Computed values

When Cl5 Ta1 (C2/m) is calculated with PBE0, the lattice constant a is 20.406 Å, the lattice constant b is 18.964 Å, the lattice constant c is 6.598 Å and the cell angle β is 91.17 degrees.

When hexagonal Mn₅Si₃ (P6₃/mcm) is calculated with HSE06+D3, the lattice constant a is 6.983 Å and the lattice constant c is 4.837 Å. Measurements on it find a = 6.912, c = 4.812 Å.

When Ag1 Bi1 P2 S6 (P1̄) is calculated with BLYP (remark: it relaxed far from the starting structure), the lattice constant a is 6.983 Å, the lattice constant b is 12.774 Å, the lattice constant c is 13.871 Å, the cell angle α is 127.29 degrees, the cell angle β is 86.73 degrees and the cell angle γ is 96.01 degrees. In the lab, it shows a = 6.383, b = 7.144, c = 9.537 Å (single crystal, 298 K, single-crystal X-ray diffraction, on the paper's own axes).

When red bronze KMo₃O₉ (C2/m) is calculated with BLYP (remark: it relaxed far from the starting structure), the lattice constant a is 16.105 Å, the lattice constant b is 7.714 Å, the lattice constant c is 6.552 Å and the cell angle β is 92.35 degrees.

When N6 Sr1 (Fddd) is calculated with revPBE+D3, the lattice constant a is 6.221 Å, the lattice constant b is 11.633 Å and the lattice constant c is 11.867 Å. Experimentally, N6 Sr1 (Fddd) has a = 6.12, b = 11.546, c = 11.826 Å (single crystal, single-crystal X-ray diffraction, on the paper's own axes).

When ErFeO₃ orthoferrite is calculated with revPBE+D3, the lattice constant a is 5.612 Å, the lattice constant b is 7.573 Å and the lattice constant c is 5.216 Å. In the lab, it shows a = 5.582, b = 7.591, c = 5.263 Å (diffraction, on the paper's own axes).

When In1 Na1 Se2 (R3̄m) is calculated with DFT (LDA), the lattice constant a is 3.928 Å and the lattice constant c is 20.497 Å. In the lab, it shows a = 3.972, c = 20.89 Å (CsCl2I type).

When SrMg3SiN4 (I41/a) is calculated with revPBE+D3, the lattice constant a is 11.437 Å and the lattice constant c is 13.498 Å. Experimentally, it has a = 11.495, c = 13.512 Å (293 K, diffraction).

We ran hybrid DFT (HSE06) on RbAg2SbS4 (P3221) and found that its lattice constant a is 6.698 Å and its lattice constant c is 16.912 Å. When it is measured, a = 6.63, c = 16.7 Å (diffraction).

When tetragonal Na₃PS₄ is calculated with SCAN, the lattice constant a is 6.884 Å and the lattice constant c is 7.068 Å. Experiment gives it a = 6.952, c = 7.076 Å (tetragonal, diffraction).

We ran B3LYP on scheelite-type PbMoO₄ and found that its lattice constant a is 5.528 Å and its lattice constant c is 12.332 Å. As measured, it has a = 5.43, c = 12.1 Å (tetragonal, single crystal).

When ScAlO₃ perovskite (Pnma) is calculated with vdW-DF2, the lattice constant a is 5.313 Å, the lattice constant b is 7.398 Å and the lattice constant c is 5.030 Å. Experimentally, it has a = 5.231, b = 7.2, c = 4.936 Å (293 K, diffraction, on the paper's own axes).

When Al1 N1 Ti2 (P6₃/mmc) is calculated with vdW-DF3-opt2, the lattice constant a is 2.977 Å and the lattice constant c is 13.562 Å. Measurements on it find a = 2.994, c = 13.61 Å (H phase, hexagonal).

When monazite-type EuPO₄ is calculated with BEEF-vdW, the lattice constant a is 6.505 Å, the lattice constant b is 7.063 Å, the lattice constant c is 8.227 Å and the cell angle β is 126.10 degrees. When EuPO4 (P21/c) is measured, b = 6.862 Å (diffraction, on the paper's own axes).

We ran PBE0 on orthorhombic CuGeO3 (Pmma) and found that its lattice constant a is 9.000 Å, its lattice constant b is 2.946 Å and its lattice constant c is 4.930 Å. Measurements on it find a = 8.47, b = 2.941, c = 4.81 Å (diffraction, on the paper's own axes).

When PbFe12O19 (P63/mmc) is calculated with hybrid DFT (HSE06), the lattice constant a is 5.884 Å and the lattice constant c is 23.048 Å. When it is measured, a = 5.88, c = 23.02 Å (β, hexagonal).

We ran rVV10 on Ba3 Bi2 O9 Te1 (P3̄c1) and found that its lattice constant a is 6.283 Å and its lattice constant c is 14.942 Å. When Ba3 Bi2 O9 Te1 (P-3c1) is measured, a = 6.183, c = 14.864 Å (diffraction).

When Cd1 P4 (P2₁/c) is calculated with PBE+D3, the lattice constant a is 5.228 Å, the lattice constant b is 5.112 Å, the lattice constant c is 7.601 Å and the cell angle β is 99.37 degrees. Experiment gives Cd1 P4 (P21/c) a = 5.27, b = 5.19, c = 7.66 Å (X-ray diffraction, on the paper's own axes).

We ran rev-vdW-DF2 on BIBO (BiB₃O₆) and found that its lattice constant a is 7.205 Å, its lattice constant b is 4.945 Å, its lattice constant c is 6.549 Å and its cell angle β is 104.88 degrees. Measurements on BiB3O6 (C2) find a = 7.116, b = 4.993, c = 6.508 Å (monoclinic, crystal structure from earlier work, on the paper's own axes).

When Al1 Ge1 Na1 (P4/nmm) is calculated with SCAN, the lattice constant a is 4.140 Å and the lattice constant c is 7.308 Å. In experiments on it, a = 4.164, c = 7.427 Å (diffraction).

We ran DFT (PBEsol) on O2 Os1 (P4₂/mnm) and found that its lattice constant a is 4.453 Å and its lattice constant c is 3.182 Å. In experiments on it, a = 4.51, c = 3.19 Å (tetragonal).

When pyrite FeS2 (Pa-3) is calculated with DFT (PBE), the lattice constant a is 5.403 Å. As measured, it has a = 5.429 Å (pyrite, polycrystal, natural mineral in ore, XRD Rietveld refinement).

We ran r2SCAN+rVV10 on matlockite-type BiOCl and found that its lattice constant a is 3.887 Å and its lattice constant c is 7.377 Å. Measurements on it find a = 3.891, c = 7.369 Å (tetragonal).

When Mn₂SiO₄ olivine is calculated with hybrid DFT (HSE06), the lattice constant a is 10.609 Å, the lattice constant b is 6.261 Å and the lattice constant c is 4.893 Å. Experimentally, it has a = 10.6, b = 6.258, c = 4.903 Å (diffraction, on the paper's own axes).

We ran AM05 on CaC2 (I4/mmm) and found that its lattice constant a is 3.841 Å and its lattice constant c is 6.350 Å. Measurements on CaC2 (I4/mmm) find a = 3.88, c = 6.37 Å (CaC2 I, tI6).

We ran DFT (LDA) on Li1 O8 V3 (P2₁/m) and found that its lattice constant a is 6.497 Å, its lattice constant b is 3.515 Å, its lattice constant c is 11.490 Å and its cell angle β is 104.00 degrees.

When Ca1 O6 V2 (C2/m) is calculated with SCAN, the lattice constant a is 9.993 Å, the lattice constant b is 3.631 Å, the lattice constant c is 7.110 Å and the cell angle β is 103.84 degrees. Experiment gives it a = 10.063, b = 3.674, c = 7.04 Å (powder, synchrotron X-ray diffraction, on the paper's own axes).

We ran PBE0 on LiYbW2O8 (P2/c) and found that its lattice constant a is 4.954 Å, its lattice constant b is 5.922 Å, its lattice constant c is 10.866 Å and its cell angle β is 114.92 degrees.

We ran r2SCAN+D4 on AlB2-type MgB2 (P6/mmm) and found that its lattice constant a is 3.060 Å and its lattice constant c is 3.494 Å. In the lab, it shows a = 3.083, c = 3.52 Å (polycrystal, from 98% crystalline boron).

We ran optB86b-vdW on BaCrO4 (Pnma) and found that its lattice constant a is 9.074 Å, its lattice constant b is 5.511 Å and its lattice constant c is 7.303 Å. In the lab, it shows a = 9.117, b = 5.526, c = 7.335 Å (powder X-ray diffraction at ambient conditions, on the paper's own axes).

We ran DFT (r2SCAN) on K1 Sb1 (P2₁/c) and found that its lattice constant a is 7.231 Å, its lattice constant b is 6.997 Å, its lattice constant c is 13.485 Å and its cell angle β is 114.93 degrees. Experiment gives it a = 7.156, b = 6.917, c = 13.355 Å (diffraction, on the paper's own axes).

When AlB2-type ErSi₂ is calculated with DFT (PBEsol), the lattice constant a is 4.057 Å and the lattice constant c is 3.806 Å. Measurements on ErSi2 (P6/mmm) find a = 3.799, c = 4.089 Å (AlB2 type).